First-principles data

Formula, Symmetry, System, Method, Remark, Result, observed
GaSe, P63/mmc, on the lattice of GaS, LDA, without LO-TO splitting, maximum zone-center phonon frequency (no LO-TO splitting) 344 cm-1, "unstrained GaSe (hexagonal layered (beta), P63/mmc): highest zone-centre phonon 306.4 cm⁻¹ (single crystal, Raman scattering)"
Na3Mg2BiO6, No. 12, -, LDA, doubtful, harmonic mean of the directional hole effective masses 3.385 m_0, -
1T-PtS2, P-3m1, -, r2SCAN+D3(BJ), -, V/N 19 A^3/atom, volume 18.26 Å³/atom (diffraction)
K5Li3O4, No. 215, -, LDA, -, ω_max(Γ) of the simulation cell 425.7 cm-1, -
Cd3ZnSe2Te2, No. 160, -, PBEsol, -, V/N 30 A^3/atom, -
BaCdO2, R-3m, -, PET-OMAD-S (machine-learned potential), -, lowest optical-branch frequency at the BZ center (negative for an imaginary mode) 78.66 cm-1, -
SrCuTeF, P4/nmm, -, CHGNet 0.3.0 (machine-learned potential), -, V/N 22 A^3/atom, -
NaY2AgSe4, No. 10, "ε_[010] = -1%, uniaxial", HSE06, -, lattice constant a 7.204 Å; lattice parameter b 4.087 Å; length of lattice vector c 7.156 Å; volumetric mass density 5.225 g/cm^3; nearest-neighbor distance averaged over all atoms 2.884 Å; shortest Se–X distance (X in the first shell) 2.850 Å, -
HfNi2P2, No. 164, -, LDA, -, ΔEf -1.0 eV per atom, -
cubic Hf3N4, No. 220, "ε_[110] = +1.5%, uniaxial", PBEsol, doubtful, direction-averaged optical dielectric constant 11.63; n∞ (orientational average) 3.411, -
Ta2WSi6, No. 21, -, r2SCAN+SOC, -, electronic density of states near the Fermi level (within about 0.2 eV) 0.261 states/eV per atom, -
K4ZnP2, No. 166, -, PET-OMAD-S (machine-learned potential), -, V/N 33 A^3/atom, volume 34.53 Å³/atom (diffraction)
Sc3MnPb2, No. 164, -, PBEsol, -, bulk modulus B 72 GPa, -
Ag, -, "ε_[111] = -0.8%, uniaxial", AM05, -, electronic density of states near the Fermi level (within about 0.2 eV) 0.261 states/eV per atom; ⟨vF⟩ 14.23 10⁵ m/s; orientationally averaged unscreened plasma frequency 9.213 eV; in-plane Drude plasma frequency 9.200 eV; c-axis Drude plasma frequency 9.238 eV; ρ × λ (directional average) 8.372 10⁻¹⁶ Ω m², "unstrained Ag (Fm-3m): plasma energy 9 eV (approximate, Drude plasma energy), plasma energy 8.9 eV (Drude fit to optical data), plasma energy 9.1 eV (300 K, infrared Drude fit)"
Ta2MoNi, P4/mmm, -, HSE06, -, V/N 15 A^3/atom, -
NaCoO2, P4/nmm, -, HSE06, not the ground state, largest single-site spin moment (m_max) 2.951 μB, -